First-principles data

r2SCAN+rVV10 predicts that Ba2 Li1 Sb1 Te1 (P-6m2) has a volume per atom of 36.5 Å³/atom.
r2SCAN gives BTON (BaTaO2N) (Pmc21) a volume per atom of 14.1 Å³/atom.
r2SCAN predicts that N1 Si1 Th3 (Cmcm) has a volume per atom of 23.4 Å³/atom.
r2SCAN+rVV10 predicts that bismuth diselenide (BiSe2) (C2/m) has a volume per atom of 29.0 Å³/atom.
Experimentally, Pd2As (Cmc21) has a volume of 14.98 Å³/atom (diffraction). PBEsol gives Pd2As (C2/c) a volume per atom of 15.6 Å³/atom.
r2SCAN gives Li2 Ni1 Os3 Si2 (P-4m2) a volume per atom of 11.7 Å³/atom.
r2SCAN predicts that BaPb2O3 (R-3m) has a volume per atom of 23.9 Å³/atom.
In the lab, ScOF (P21/c) shows a volume of 11.46 Å³/atom (diffraction). r2SCAN+D4 predicts that scandium oxide fluoride (ScOF) (Pmmn) has a volume per atom of 11.6 Å³/atom.
r2SCAN+U predicts that CaNiO2 (Fd-3m) has a volume per atom of 11.2 Å³/atom.
r2SCAN+rVV10 gives Cl2 Cs1 Tl1 (Fm-3m) a volume per atom of 30.7 Å³/atom.
r2SCAN gives Cl3 Li1 Ra1 (R-3c) a volume per atom of 24.4 Å³/atom.
In experiments on NiTe (P63/mmc), the volume is 18.15 Å³/atom (diffraction). r2SCAN+rVV10 gives nickel monotelluride (NiTe) (P4/nmm) a volume per atom of 20.8 Å³/atom.